MnScO3 (space group P63cm) by r2SCAN+U => volume per atom 11 A^3/atom
tetragonal BaCrP (space group P4/nmm, #129) by r2SCAN+rVV10 => volume per atom 28 A^3/atom
monoclinic Mn<sub>3</sub>Br<sub>5</sub> (space group P2<sub>1</sub>/m, #11) by r2SCAN+U => volume per atom 29 A^3/atom
RbLuS2 (space group P63/mmc) by r2SCAN+rVV10 => volume per atom 26 A^3/atom [experiment: RbLuS2 (R-3m): volume 26.25 Å³/atom (293 K, diffraction)]
ZrRh2Be (space group Fm-3m) by r²SCAN => volume per atom 14 A^3/atom
rhombohedral KC<sub>2</sub>N<sub>3</sub> (space group R3, #146) by r²SCAN => volume per atom 13 A^3/atom [experiment: KC2N3 (P21/c): volume 17.37 Å³/atom (diffraction)]
Lu2BiO4Br (space group P4mm) by r2SCANh => volume per atom 17 A^3/atom
rhombohedral CaZnO<sub>2</sub> (space group R-3m, #166) by r²SCAN => volume per atom 12 A^3/atom
Li₂CeSe₂S (space group Cmmm) by r²SCAN => volume per atom 24 A^3/atom
rhombohedral CsBiF<sub>6</sub> (space group R-3, #148) by PBE0 => volume per atom 21 A^3/atom [experiment: volume 18.78 Å³/atom (diffraction)]
monoclinic BeZrN<sub>2</sub> (space group Cm, #8) by PBE => volume per atom 11 A^3/atom
SrMnO3 (space group Pnma) by r²SCAN => volume per atom 13 A^3/atom [experiment: SrMnO3 (P63/mmc): volume 11.64 Å³/atom (diffraction)]
CrB-type NbB by PBE => volume per atom 11 A^3/atom [experiment: volume 11.39 Å³/atom (diffraction)]
orthorhombic CaMnCo<sub>4</sub> (space group Cmmm, #65) by r²SCAN => volume per atom 15 A^3/atom
monoclinic ScC<sub>2</sub>O<sub>4</sub>Br<sub>3</sub> (space group C2/m, #12) by r2SCAN+rVV10 => volume per atom 21 A^3/atom
tetragonal Ra<sub>2</sub>HgSe<sub>2</sub> (space group P4/nmm, #129) by HSEsol => volume per atom 36 A^3/atom
low-temperature rhombohedral GaMo<sub>4</sub>S<sub>8</sub> by PBE => volume per atom 18 A^3/atom [experiment: GaMo4S8 (F-43m): volume 17.77 Å³/atom (diffraction)]
tetragonal Li<sub>2</sub>PtH<sub>4</sub> (space group I4/mmm, #139) by r2SCANh => volume per atom 9 A^3/atom
orthorhombic Na<sub>3</sub>La<sub>2</sub>(BO<sub>3</sub>)<sub>3</sub> (space group Amm2, #38) by r²SCAN => volume per atom 12 A^3/atom
LaPtAl (space group P213) by r²SCAN => volume per atom 24 A^3/atom
tetragonal PON (space group I-4m2, #119) by r²SCAN => volume per atom 13 A^3/atom
cubic PbPdTe (space group P2<sub>1</sub>3, #198) by r2SCAN+rVV10 => volume per atom 25 A^3/atom
BeCN2 (space group I-4m2) by r²SCAN => volume per atom 9 A^3/atom
AcCuSn (space group P63/mmc) by r²SCAN => volume per atom 27 A^3/atom
hexagonal YIrSn (space group P-62m, #189) by r2SCAN+rVV10 => volume per atom 21 A^3/atom
tetragonal SCl<sub>3</sub>F<sub>3</sub> (space group I-4, #82) by r2SCAN+D4 => volume per atom 24 A^3/atom
orthorhombic TaNBr (space group Pmmn, #59) by r2SCAN+rVV10 => volume per atom 19 A^3/atom
hexagonal Mn<sub>2</sub>Zn (space group P6/mmm, #191) by PBE => volume per atom 13 A^3/atom
Sr2CrIrO6 (space group I4/m) by r²SCAN => volume per atom 12 A^3/atom
Gd2O2Br (space group I4/mmm) by r2SCAN+rVV10 => volume per atom 19 A^3/atom
LaCuAu (space group P63/mmc) by r²SCAN => volume per atom 23 A^3/atom
trigonal BaGeTeO<sub>6</sub> (space group P312, #149) by r2SCANh => volume per atom 15 A^3/atom